[r2SCAN] ordered Sc0.5Al0.5N in P4/mmm, tetragonal: stiffness matrix element C33 = 409.0 GPa, stiffness matrix element C44 = 218.4 GPa
[MACE-MPA-0 (machine-learned potential)] CsAgO in I4/mmm, tetragonal, initial structure: I-4m2: ΔE_f = -0.9 eV/atom
[r2SCAN] HfP2S6 in Fdd2, -0.5% biaxial strain in the (001) plane: hole conductivity effective mass (directional harmonic mean) = 1.600 mₑ, strain energy per atom = 0.170 meV atom⁻¹, direction-averaged in-plane stress σ_ip (positive for tension) = -0.115 GPa
[r²SCAN+rVV10] GaBN2 in P-62m, hexagonal, at a pressure of 0.5 GPa: average volume per atom = 11 Å³ per atom
[PBE] ordered Ta1.5Nb0.5O5 in Amm2, orthorhombic, +1% strain applied along the [100] axis: electron effective mass = 0.84 mₑ
[PET-OMat-S (machine-learned potential)] Ti6VC2N5 in R3m: average volume per atom = 10 Å³ per atom
[GFN1-xTB (tight binding)] δ′-Ti2N, ε_biax = -1% in the (001) plane: strain energy per atom = 1.579 meV atom⁻¹, direction-averaged in-plane stress σ_ip (positive for tension) = -2.291 GPa
[PBE+D3(BJ)] Mo3ReS8 in Pmm2, orthorhombic, ε_biax = +2% in the (010) plane: theoretical bandgap energy = 0.0 eV
[PBE+D3] Cd3SeTe2 in P3m1, trigonal: ΔE_f = -0.6 eV/atom
[PBE] H2FeSeO5 in C2/c, monoclinic: net magnetization = 0.4 μB/atom
[SCAN] Al6MoO12 in R-3, +3.38% shear strain between [11-20] and [1-100] (remark: doubtful: the result may have an error that comes from the set-up or the analysis): electron effective mass = 4.92 mₑ
[PBEsol] SmGd in P6_3/mmc, hexagonal: ΔE_f = 0.0 eV/atom
[r2SCAN] ordered W0.5Mo0.5N in Pmm2, orthorhombic, [010] axis strained by +1.5%, remaining dimensions unchanged: mean nearest-neighbor separation = 2.182 angstrom, shortest center-to-vertex distance in the W coordination polyhedron = 2.162 angstrom, maximum first-shell W–neighbour separation r_max = 2.209 angstrom
[r2SCAN] stannite Cu2MnSnS4: N(E) within ~0.2 eV of E_F = 0.034 states/eV per atom, near-E_F spin polarization = 17.45 %, highest spin moment of any atom = 4.195 μ_B; vs lab value: ordered moment = 4.28 μB (single crystal, for Mn, 2 K, single-crystal neutron diffraction)
[PBE] Mg3Zn2Cd3Se8 in Pm, monoclinic: electron effective mass = 0.11 mₑ
[HSE06@PBE] Na4H3F in Pm-3m, cubic: theoretical bandgap energy = 4.9 eV
[PBEsol] K2WCl6 in Fm-3m, cubic, at a pressure of 1 GPa: DOS at E_F = 1.131 states/eV per atom
[HSE06@PBE] SiO2 in I-4, tetragonal: theoretical bandgap energy = 7.4 eV; vs lab value: SiO2 (hexagonal, P3121): band gap = 8.9 eV (direct)
[PBEsol] Be12Ta in I4/mmm, tetragonal, ε_biax = +3% in the (100) plane: N(E) within ~0.4 eV of E_F = 0.196 states/eV per atom, direction-averaged in-plane stress σ_ip (positive for tension) = 9.803 GPa
[LDA] Sc3W3Bi2 in Amm2, orthorhombic, at a pressure of 2 GPa: theoretical bandgap energy = 0.0 eV
[SevenNet-l3i5 (machine-learned potential)] VTe2, sheet, +2% biaxial strain in its plane: strain energy per atom = 3.851 meV atom⁻¹, avg. in-plane σ_2D (tension > 0) = 0.739 N/m
[PBEsol] Ni2Pd in P-3m1 (remark: doubtful): ΔE_f = 0.1 eV/atom
[PBEsol] InS, 2D slab, in the InSe lattice: hole conductivity effective mass (directional harmonic mean) = 0.529 mₑ
[MACE-MPA-0 (machine-learned potential)] rutile-type TaO2, at a pressure of 6 GPa: average volume per atom = 12 Å³ per atom; vs lab value: TaO2 (I41/a) at ambient pressure: volume = 11.31 Å³/atom (diffraction)